Calculated properties

At the r²SCAN level, B11 TiAg shows a formation energy per atom of -0.06 eV/atom. Experiment gives TiAg (P4/nmm) a formation enthalpy of -3.199 kJ/mol, or -0.01658 eV/atom (powder, direct synthesis calorimetry).
At the rVV10 level, YbCl2 (Pbca) shows a formation energy per atom of -2.46 eV/atom. In experiments on it, the formation enthalpy is -191.1 kcal/mol (298 K).
According to optB88-vdW, Cr2O3 (R-3c) has a formation energy per atom of -2.25 eV/atom. In experiments on it, the formation enthalpy is -1141 kJ/mol, or -2.365 eV/atom (trigonal).
According to r2SCAN-L, BaGa4Se7 (Pc) has a formation energy per atom of -0.98 eV/atom.
According to RPBE, BaGd2CuO5 (Pnma) has a formation energy per atom of -2.46 eV/atom.
According to GGA-PBEsol, ottemannite Sn2S3 (Pnma) has a formation energy per atom of -0.45 eV/atom. In experiments on it, the formation enthalpy is -254.5 kJ/mol, or -0.5275 eV/atom (powder, 298 K, Knudsen effusion mass loss).
According to HSEsol, alpha-Rh2O3 has a formation energy per atom of -0.95 eV/atom. As measured, Rh2O3 (phase not stated) has a formation enthalpy of -383 kJ/mol (298 K).
At the PET-OMATPES (a learned potential that was trained on r2SCAN), at its own relaxed structure and not DFT's level, CdCl2 (R-3m) shows a formation energy per atom of -1.35 eV/atom. Measurements on CdCl2 (R-3m) find a formation enthalpy of -391.5 kJ/mol, or -1.353 eV/atom (C19, 298.15 K).
At the LAK level, RbBO2 (R-3c) shows a formation energy per atom of -2.45 eV/atom. In the lab, it shows a formation enthalpy of -971 kJ/mol (298 K).
At the GGA-PBEsol level, B1 SrO shows a formation energy per atom of -2.81 eV/atom. Experimentally, it has a formation enthalpy of -592 kJ/mol (298 K).
According to HSE, K2CuNbS4 (Fddd) has a formation energy per atom of -1.18 eV/atom.
According to HSE06+D3, Nd2Zr2O7 (Fd-3m) has a formation energy per atom of -3.65 eV/atom. Measurements on it find a formation enthalpy of -3.8835 eV/atom (298 K).
According to HSE, antifluorite Mg2Pb has a formation energy per atom of -0.12 eV/atom. Experiment gives it a formation enthalpy of -52.72 kJ/mol, or -0.1821 eV/atom (antifluorite, 300 K).
According to PBE+D3, KPb2Cl5 (P2_1/c) (remark: it relaxed far from the starting structure) has a formation energy per atom of -1.53 eV/atom.
According to GGA-PBE, Gd3Ga5O12 garnet has a formation energy per atom of -2.49 eV/atom.
According to revTPSS, wurtzite GaN (P63mc) has a formation energy per atom of -0.48 eV/atom. In the lab, GaN (P63mc) shows a formation enthalpy of -160 kJ/mol (298 K, thermochemical tables).
At the vdW-DF3-opt2 level, BSb (F-43m) shows a formation energy per atom of 0.38 eV/atom.
At the BEEF-vdW, with its ensemble's spread level, wurtzite MgTe (P63mc) shows a formation energy per atom of -0.90 eV/atom. Experiment gives MgTe (P63mc) a formation enthalpy of -208 kJ/mol (powder, tabulated experimental enthalpy).
According to rVV10, rutile-type CrO2 has a formation energy per atom of -2.12 eV/atom. Experiment gives CrO2 (P42/mnm) a formation enthalpy of -2.04 eV/atom (298 K).
According to BLYP, CaAl2Si2O7(OH)2·H2O (Cmcm) has a formation energy per atom of -2.41 eV/atom. In experiments on it, the formation enthalpy is -4846.4 kJ/mol for CaAl2Si2O7(OH)2(H2O) (lawsonite, 298.15 K).
At the GGA-PBE level, ScNi2 (Fd-3m) shows a formation energy per atom of -0.53 eV/atom. Experimentally, it has a formation enthalpy of -129 kJ/mol, or -0.446 eV per atom (give or take 0.024, by direct synthesis calorimetry).
At the revPBE level, columbite-type MgNb2O6 shows a formation energy per atom of -2.58 eV/atom. In experiments on it, the formation enthalpy is -2576 kJ/mol (powder, DSC heat of reaction of MgO with Nb2O5).
At the r2SCAN, corrected for spin-orbit coupling level, rhombohedral Sb2Te3 (R-3m) shows a formation energy per atom of -0.12 eV/atom. As measured, Sb2Te3 (R-3m) has a formation enthalpy of -56.5 kJ/mol (rhombohedral, 298 K).
According to vdW-DF-cx, perovskite KCoF3 has a formation energy per atom of -2.23 eV/atom.